Calculated properties

* B17AsN18 [P3m1]: HSE06+D3 volume per atom 10.3 Å³ per atom
* GeNb2Mo2S8 [Cmce]: DFT-r2SCAN volume per atom 19.5 Å³ per atom
* Li4Ba2CaSi2N6 [C2/m]: DFT-r2SCAN volume per atom 12.9 Å³ per atom
* Ga12PdY4 [Im-3m]: DFT-r2SCAN volume per atom 18.6 Å³ per atom
* Co2Mo3Si3 [Pm]: DFT-r2SCAN volume per atom 12.5 Å³ per atom
* TaAlNi2O6 [R3]: r2SCAN+U volume per atom 10.1 Å³ per atom
* chalcopyrite InAgSe2: HSE06+D3 volume per atom 26.9 Å³ per atom [experimental value: volume 27.00 Å³/atom (diffraction)]
* AgTa2F12 [P-1]: r2SCAN+rVV10 volume per atom 13.9 Å³ per atom [experimental value: volume 14.84 Å³/atom (diffraction)]
* NiTaWO6 [P42nm]: DFT-r2SCAN volume per atom 11.0 Å³ per atom
* Tl2Ti3B4 [P-3m1]: DFT-r2SCAN volume per atom 12.9 Å³ per atom
* Hf2PbBaO6 [Fm-3m]: DFT-r2SCAN volume per atom 14.3 Å³ per atom
* Cd2Sn3O8 [P4332]: DFT-HSE06 volume per atom 14.3 Å³ per atom
* Zr3C2Po [P6_3/mmc]: DFT-r2SCAN volume per atom 17.0 Å³ per atom
* SnIrTa [P4_2/mmc]: DFT-r2SCAN volume per atom 19.9 Å³ per atom
* Zn4CdSe5 [I-4]: r2SCAN+rVV10 volume per atom 23.5 Å³ per atom
* AsO2 [P2_1]: r2SCAN+rVV10 volume per atom 14.2 Å³ per atom [experimental value: AsO2 (Pnma): volume 13.63 Å³/atom (diffraction)]